DFT results

Crystal	Space group	System	Method	Remark	Result	experiment
NdGa	Cmcm	-	r²SCAN+rVV10	4f moments left out; the magnetic order is undecided	maximum on-site magnetic moment 0.10 μB; spontaneous magnetization 0.07 T; absolute spin polarisation at the Fermi level 39 %	-
tetragonal Pt4Co3	I4/mmm	-	DFT (r2SCAN)	-	maximum on-site magnetic moment 2.25 μB; spontaneous magnetization 0.90 T; absolute spin polarisation at the Fermi level 57 %; E(lowest non-FM order) − E(FM) 13 meV per magnetic atom	-
orthorhombic Cu3Y2Si	Pmm2	(111)-oriented surface	DFT (r2SCAN)	-	surface energy per unit area 1.20 J/m²	-
rhombohedral InErTe2	R-3m	-	DFT (r2SCAN)	-	average volume per atom 33.5 Å³ per atom	-
TiVC	I-42d	(101) surface	DFT (PBEsol)	-	surface energy per unit area 2.86 J/m²	-
triclinic barium zinc pyrophosphate	P-1	-	DFT (r2SCAN)	-	ρ_calc 4.34 g/cm^3; signed distance to the hull of all other phases (positive above) -22 meV/atom; cohesion energy 5.37 eV atom⁻¹	-
orthorhombic GeAsSe	Pnna	-	HSE06+D3	-	calculated energy band gap 1.98 eV	-
monoclinic Nb6C5	C2/m	compare: mixture	DFT-LDA	-	V_LDA 11.76 Å³ per atom; E_form calculated within the LDA -0.692 eV atom⁻¹	volume = 12.00 Å³/atom (diffraction)
GdIrGe	Pnma	-	r²SCAN+rVV10	-	shear modulus 63 GPa; elastic modulus (E) 166 GPa	-
tetragonal RhCu8Sr7O16	I4/mmm	-	r²SCAN+U	the magnetic order is undecided	maximum on-site magnetic moment 2.21 μB; spontaneous magnetization 0.08 T	-
orthorhombic ZnCd2Se3	Imm2	(100)-oriented surface	DFT (r2SCAN)	-	surface energy per unit area 0.37 J/m²	-
orthorhombic Al5Fe6Mn	Cmmm	-	DFT (r2SCAN)	-	formation energy -0.14 eV atom⁻¹	-
tetragonal Ga2TeS2	I41md	-	r²SCAN+rVV10	-	ρ_calc 4.32 g/cm^3; signed distance to the hull of all other phases (positive above) -18 meV/atom; cohesion energy 3.61 eV atom⁻¹	-
tetragonal ordered Mg0.25Hg0.5Cd0.25S	I-42m	-	HSEsol	-	average volume per atom 24.2 Å³ per atom	-
tetragonal RuMo2Nb3	P4/mmm	-	DFT (r2SCAN)	-	shear modulus 74 GPa; elastic modulus (E) 201 GPa	-
orthorhombic ZrGe2O6	Pbcn	-	the study of doping limits (r²SCAN, against HSE06's band edges)	-	n-type pinning energy below the CBM 0.14 eV	-